Simulation summary

We ran DFT-PBE on the Al$_{2}$AsBi (11$\bar{2}$0) surface (space group P3m1, no. 156) (12.8 Å slab) and found that its CBM depth below vacuum is 3.8 eV.

When a two-dimensional crystal of HfS$_{3}$ (space group P2$_{1}$/m, no. 11) (2-layer-thick film) is calculated with vdW-DF2, the CBM depth below vacuum is 5.1 eV.

We ran PBE+D3(BJ) on a two-dimensional crystal of 3R-InSe (2-layer-thick film) and found that its CBM depth below vacuum is 4.6 eV. In experiments on InSe (layered, R3m), the electron affinity is 4.45 eV (few layers).

We ran DFT-PBE on the GaN (10$\bar{1}$0) surface (5.6 Å slab) and found that its CBM depth below vacuum is 3.9 eV. In the lab, the (10-10) surface of GaN (P63mc) shows an electron affinity of 4.06 eV ((10-10) face, scanning tunnelling spectroscopy in vacuum).

We ran DFT-PBEsol on the InGaAs$_{2}$ (100) surface (space group C2, no. 5) (14.8 Å slab) and found that its CBM depth below vacuum is 4.3 eV.

When the PbSn$_{4}$Se$_{5}$ (110) surface (space group I4/mmm, no. 139) (12.0 Å slab) is calculated with DFT-PBEsol, the CBM depth below vacuum is 3.7 eV.

When the β-quartz-type BeF$_{2}$ (10$\bar{1}$1) surface (10.0 Å slab) is calculated with DFT-r2SCAN, the CBM depth below vacuum is 2.3 eV.

We ran PBE0@PBE on the (110) surface of tetragonal SiS2 (space group I-42d) (13.3 Å film) and found that its CBM depth below vacuum is 3.7 eV.

When the AlBN$_{2}$ (11$\bar{2}$0) surface (space group P3m1, no. 156) (4.3 Å slab) is calculated with DFT-PBE, the CBM depth below vacuum is 3.1 eV.

We ran HSE06+D3(BJ)-ATM on the (11-20) surface of Mg3ZnO4 (space group R-3m) (4.5 Å film) and found that its CBM depth below vacuum is 3.1 eV.

When the InAlAsSb (11$\bar{2}$0) surface (space group R3m, no. 160) (4.3 Å slab) is calculated with DFT-PBE, the CBM depth below vacuum is 3.7 eV.

We ran LAK on the SnHfO$_{4}$ (100) surface (space group Cmmm, no. 65) (13.5 Å slab) and found that its CBM depth below vacuum is 5.7 eV.

We ran HSE06@PBE on the HfZrO$_{4}$ (010) surface (space group P2$_{1}$/m, no. 11) (7.2 Å slab) and found that its CBM depth below vacuum is 1.7 eV.

When a two-dimensional crystal of CdBiO$_{2}$Cl (space group P2$_{1}$/m, no. 11) (1-layer-thick film) is calculated with PBE+D3, the CBM depth below vacuum is 3.7 eV.

When the InAlO$_{3}$ (10$\bar{1}$0) surface (space group P6$_{3}$/mmc, no. 194) (8.5 Å slab) is calculated with PBE+D3(BJ), the CBM depth below vacuum is 4.3 eV.

We ran r²SCAN+D3(BJ) on the Sr$_{2}$ZrTiO$_{6}$ (100) surface (space group I4/m, no. 87) (5.6 Å slab) and found that its CBM depth below vacuum is 1.6 eV.

We ran optB88-vdW on a two-dimensional crystal of alpha-GeSe (3-layer-thick film) and found that its CBM depth below vacuum is 3.9 eV. In the lab, GeSe (Pnma) shows an electron affinity of 4.27 eV (ionisation energy less the band gap).

When a two-dimensional crystal of CdMnCl$_{4}$ is calculated with WC, the CBM depth below vacuum is 4.2 eV.

When a two-dimensional crystal of Si$_{3}$H (F substituted for the outermost H atoms) is calculated with DFT-PBE, the CBM depth below vacuum is 5.7 eV.

We ran DFT (LDA) on the GeSiO$_{4}$ (110) surface (space group C222$_{1}$, no. 20) (5.1 Å slab) and found that its CBM depth below vacuum is 4.8 eV.

We ran DFT-HSE06 on the Cu$_{4}$OS (110) surface (space group P$\bar{4}$3m, no. 215) (9.6 Å slab) (remark: doubtful: the step to a band edge, which was taken from another method's bands, may not hold here) and found that its CBM depth below vacuum is 5.2 eV.

When the 3R-CuGaO$_{2}$ (11$\bar{2}$0) surface (7.4 Å slab) is calculated with DFT-PBEsol, the CBM depth below vacuum is 4.1 eV.

We ran DFT-r2SCAN on the (001) surface of Mg4Zn3O7 (space group C2/m) (13.4 Å film) and found that its CBM depth below vacuum is 3.3 eV.

When a two-dimensional crystal of InTe is calculated with HSE06@PBE, the CBM depth below vacuum is 3.5 eV.

When the Pb$_{2}$SSe (11$\bar{2}$0) surface (space group R$\bar{3}$m, no. 166) (8.6 Å slab) is calculated with DFT-PBE, the CBM depth below vacuum is 3.4 eV.

We ran HSE06@PBE on the ZrO$_{2}$ (100) surface (space group Pca2$_{1}$, no. 29) (10.6 Å slab) (remark: doubtful: the cells may differ in a second way, such as a distortion that only some of them made, so their differences needn't come from the stated change) and found that its CBM depth below vacuum is 2.7 eV. Experiment gives ZrO2 (phase not stated) an electron affinity of 2.5 eV.

We ran DFT (LDA) on the InAl$_{2}$NP$_{2}$ (11$\bar{2}$0) surface (space group P3m1, no. 156) (7.5 Å slab) and found that its CBM depth below vacuum is 4.2 eV.

When the AlSb (110) surface (6.6 Å slab) is calculated with DFT-PBE, the CBM depth below vacuum is 4.8 eV. In experiments on it, the electron affinity is 3.65 eV (single crystal, (110) face, photoelectric threshold minus gap).

We ran r²SCAN+rVV10 on a two-dimensional crystal of BiSbSeTe$_{2}$ (space group P2$_{1}$/m, no. 11) (2-layer-thick film) and found that its CBM depth below vacuum is 4.5 eV.

We ran r²SCAN+rVV10 on a sheet of InGaSe2 (space group P-3m1) (3 layers) (remark: doubtful) and found that its CBM depth below vacuum is 4.5 eV.

We ran r²SCAN+D3(BJ) on the (11-20) surface of ZnSiN2 (space group P3m1) (7.7 Å film) and found that its CBM depth below vacuum is 3.8 eV.

When the BVS$_{4}$ (100) surface (space group I$\bar{4}$, no. 82) (5.0 Å slab) is calculated with DFT-r2SCAN, the CBM depth below vacuum is 5.3 eV.